Computed values

Within r²SCAN0, Cu$_2$In$_4$SbAsTe$_4$ in C222 is found to have an atomic volume of 30.4 Å^3/atom.

Within r²SCAN, HfZrAu$_2$Al$_2$ in Amm2 (remark: doubtful: the cells may differ in a second way, such as a distortion that only some of them made, so their differences needn't come from the stated change) is found to have a density of electronic states g(E) within roughly 0.4 eV on either side of the Fermi level of 0.305 states/eV per atom and a highest Gamma-point phonon wavenumber of the calculated cell of 364.4 cm-1.

Within WC, GaGeSb2 in R-3m is found to have a calculated electronic band gap of 0.00 eV.

Within GGA-PBEsol, LiZrIrSi in F-43m is found to have a m$_h$* (harmonic average over directions) of 0.675 m_e, a Hill shear modulus of 80.54 GPa, a Young's modulus (Voigt–Reuss–Hill average) of 208.9 GPa, a single-crystal elastic constant C11 of 244.3 GPa and a single-crystal elastic constant C12 of 134.7 GPa.

Ni$_2$Cd$_3$ in P-3m1 was studied in GGA-PBEsol (remark: without LO-TO splitting), where its top zone-centre optical mode equals 217 cm-1.

Within GFN1-xTB (tight binding), kawazulite (Bi$_2$Te$_2$Se) (remark: without LO-TO splitting) is found to have a top zone-centre optical mode of 179 cm-1. Experimentally, Bi2Te2Se (R-3m) has a highest zone-centre phonon of 157.7 cm⁻¹ (8 K, Raman scattering).

BaYLi$_2$ in P4/mmm was studied in SevenNet-l3i5 (machine-learned potential), where its atomic volume equals 33.9 Å^3/atom.

Within HSE03, MgHgZn$_2$S$_4$ in P3m1 is found to have an atomic volume of 22.1 Å^3/atom.